Computed values

- AlRhU (space group P-62m, No. 189), under uniaxial strain of +2.25% in the [0001] direction, other dimensions fixed: PBEsol+SOC total magnetic moment per atom 0.51 μB per atom; vs experimental value: unstrained AlRhU (P-62m): saturation moment per atom = 0.35 μB (single crystal, 2 K, SQUID magnetometry)